Computed values

* Cs2LiBiO4 (space group P2_1/m): r²SCAN volume 22.2 Å³ per atom
* Be4B (space group P-3m1): r²SCAN volume 7.6 Å³ per atom [observed: Be4B (P4/nmm): volume = 8.00 Å³/atom (diffraction)]
* barium titanium trisulfide (BaTiS3) (space group Cmc2_1): r²SCAN volume 23.4 Å³ per atom [observed: BaTiS3 (P63/mmc): volume = 22.92 Å³/atom (diffraction)]
* rock-salt tin monophosphide (space group Fm-3m): r²SCAN volume 21.4 Å³ per atom
* HfIn2SiTe (space group P4/nmm): r²SCAN+rVV10 volume 23.0 Å³ per atom
* AsTeI (space group P3m1): r²SCAN+rVV10 volume 32.0 Å³ per atom
* NaCa2Pd2 (space group Immm): r²SCAN volume 23.5 Å³ per atom
* Sc2Ir3AuZn2 (space group P4/mmm): GGA-PBEsol volume 15.2 Å³ per atom
* CsNaAc2O4 (space group R3m): r²SCAN volume 21.1 Å³ per atom
* antimony sesquioxide (Sb2O3) (space group P321): r²SCAN+rVV10 volume 22.0 Å³ per atom [observed: Sb2O3 (Fd-3m): volume = 17.10 Å³/atom (diffraction)]
* cubic antiperovskite Rb3OBr: r²SCAN+rVV10 volume 31.9 Å³ per atom
* Tl2BaF4 (space group I4/mmm): r²SCAN volume 21.7 Å³ per atom
* CoMnFe2O6 (space group R3): r²SCAN+U volume 9.9 Å³ per atom
* YScAl (space group Pnma): r²SCAN volume 24.1 Å³ per atom
* AuSb3 (space group Im-3m): r²SCAN+rVV10 volume 25.5 Å³ per atom [observed: volume = 28.09 Å³/atom (diffraction)]
* Li3MgZn2Sb3 (space group Imm2): rev-vdW-DF2 volume 22.4 Å³ per atom
* PtP3 (space group Im-3): r²SCAN volume 16.9 Å³ per atom
* Ba2AlSi3 (space group P-6m2): r²SCAN volume 26.7 Å³ per atom
* NaPH2Se4 (space group Fdd2): r²SCAN+rVV10 volume 22.4 Å³ per atom
* SrPt2Ge2 (space group I4/mmm): r²SCAN volume 20.1 Å³ per atom
* NaSc4P4 (space group P4/nmm): r²SCAN volume 21.2 Å³ per atom
* beta-silver gallate: r²SCAN volume 13.6 Å³ per atom [observed: volume = 13.59 Å³/atom (293 K, diffraction)]
* MgRuB (space group P6_222): r²SCAN volume 13.2 Å³ per atom
* La2Zn6Ge3 (space group P-62m): r²SCAN volume 19.2 Å³ per atom [observed: volume = 19.41 Å³/atom (diffraction)]